r2SCAN+rVV10 run on AuZn (space group R-3m) finished: N(E) within ~0.2 eV of EF = 0.290 states/eV per atom, mean Fermi speed = 11.47 10⁵ m/s
PBE+D3 run on ZnGeNAs (space group P3m1) finished: N(E) within ~0.2 eV of EF = 0.517 states/eV per atom
r2SCAN run on NiPdCoMn (space group Pmmm), +1% biaxial strain in the (001) plane finished: N(E) within ~0.2 eV of EF = 0.531 states/eV per atom, electron spin polarization in an energy window around EF = -48.91 %, largest single-site spin moment (m_max) = 3.730 Bohr magnetons
PBE run on LaFeO3 (space group Imma) finished: N(E) within ~0.2 eV of EF = 0.501 states/eV per atom, electron spin polarization in an energy window around EF = -65.20 %, largest single-site spin moment (m_max) = 2.530 Bohr magnetons [observed: LaFeO3 (orthorhombic perovskite, Pnma): ordered moment 4.6 μB (for Fe)]
LDA run on Co2NiCu (space group P-6m2) finished: N(E) within ~0.2 eV of EF = 0.991 states/eV per atom, mean Fermi speed = 2.963 10⁵ m/s, electron spin polarization in an energy window around EF = -64.81 %, largest single-site spin moment (m_max) = 1.613 Bohr magnetons
optB86b-vdW run on MoTiS2Se2 (space group P3m1) (remark: doubtful) finished: N(E) within ~0.2 eV of EF = 0.207 states/eV per atom
rSCAN run on Ir3Ti3GeSi2 (space group P-6), -1% biaxial strain in the (0001) plane finished: N(E) within ~0.2 eV of EF = 0.595 states/eV per atom
PBEsol run on ReTe2, 2D sheet, on the lattice of WTe2 finished: N(E) within ~0.2 eV of EF = 0.810 states/eV per atom, electron spin polarization in an energy window around EF = 61.36 %, largest single-site spin moment (m_max) = 0.831 Bohr magnetons
LDA run on GaCo4Ge3 (space group R3), -2% biaxial strain in the (11-20) plane finished: N(E) within ~0.2 eV of EF = 0.885 states/eV per atom, electron spin polarization in an energy window around EF = -8.42 %, largest single-site spin moment (m_max) = 0.070 Bohr magnetons
r2SCAN run on TiMoAl4 (space group Amm2) finished: N(E) within ~0.2 eV of EF = 0.575 states/eV per atom
AM05 run on D022-TiGa3 (space group I4/mmm) finished: N(E) within ~0.2 eV of EF = 0.375 states/eV per atom
r2SCAN+D3(BJ) run on Ag2LiH6 (space group P321), +3% biaxial strain in the (10-10) plane finished: N(E) within ~0.2 eV of EF = 0.113 states/eV per atom
LDA run on AlNiMn (space group P63/mmc), +2% uniaxial strain along [1-100], other dimensions held finished: N(E) within ~0.2 eV of EF = 0.686 states/eV per atom, electron spin polarization in an energy window around EF = -38.78 %, largest single-site spin moment (m_max) = 2.997 Bohr magnetons
PBE run on Ni3Sn2Bi2 (space group Cm) finished: N(E) within ~0.2 eV of EF = 0.504 states/eV per atom
r2SCAN+D3(BJ) run on AlAuNd (space group P63/mmc) finished: N(E) within ~0.2 eV of EF = 1.652 states/eV per atom, electron spin polarization in an energy window around EF = 68.06 %, largest single-site spin moment (m_max) = 3.014 Bohr magnetons
PBE run on W4TaHf (space group F-43m) finished: N(E) within ~0.2 eV of EF = 0.459 states/eV per atom
rVV10 run on Pb4Pt (space group Ccce) finished: N(E) within ~0.2 eV of EF = 0.477 states/eV per atom
PBE run on NiCoGeSi (space group Pmn21) finished: N(E) within ~0.2 eV of EF = 0.348 states/eV per atom
PBEsol run on WVO5 (space group I4mm), at 3 GPa finished: N(E) within ~0.2 eV of EF = 0.302 states/eV per atom
LDA (VWN) run on TaMoS2Se2 (space group P3m1) finished: N(E) within ~0.2 eV of EF = 0.441 states/eV per atom
LDA run on Al4C2Ge (space group R3m), at 16 GPa finished: N(E) within ~0.2 eV of EF = 0.357 states/eV per atom
PBEsol run on Zr2InGaN4 (space group Cmmm) finished: N(E) within ~0.2 eV of EF = 0.255 states/eV per atom
PBEsol run on Ti3Co2Al2 (space group C2/m), +0.75% biaxial strain in the (001) plane finished: N(E) within ~0.2 eV of EF = 0.897 states/eV per atom, E_strain = 1.040 meV per atom, average in-plane stress (tensile positive) = 1.526 GPa
r2SCAN run on Sm2O2Te (space group I4/mmm) finished: N(E) within ~0.2 eV of EF = 1.265 states/eV per atom, electron spin polarization in an energy window around EF = 88.03 %, largest single-site spin moment (m_max) = 4.966 Bohr magnetons
r2SCAN run on RuMoN (space group I-4m2) finished: N(E) within ~0.2 eV of EF = 0.787 states/eV per atom
PBEsol run on Nb2Se5 (space group P2/m) finished: N(E) within ~0.2 eV of EF = 0.638 states/eV per atom
WC run on Au3Ge (space group Fm-3m) finished: N(E) within ~0.2 eV of EF = 0.200 states/eV per atom, mean Fermi speed = 11.17 10⁵ m/s
PBEsol run on Ru3Co (space group Pmm2) finished: N(E) within ~0.2 eV of EF = 1.040 states/eV per atom, mean Fermi speed = 3.623 10⁵ m/s, electron spin polarization in an energy window around EF = 2.88 %, largest single-site spin moment (m_max) = 0.450 Bohr magnetons
PBEsol run on Ni6SiTe2 (space group I4mm) finished: N(E) within ~0.2 eV of EF = 0.582 states/eV per atom
r2SCAN+rVV10 run on InTlTe3 (space group R3m) finished: N(E) within ~0.2 eV of EF = 0.427 states/eV per atom
PBE run on MoZrN2 (space group P-6m2) finished: N(E) within ~0.2 eV of EF = 0.414 states/eV per atom, mean Fermi speed = 4.416 10⁵ m/s
LDA run on NbZrPbSrO6 (space group P4mm), at 5 GPa finished: N(E) within ~0.2 eV of EF = 0.348 states/eV per atom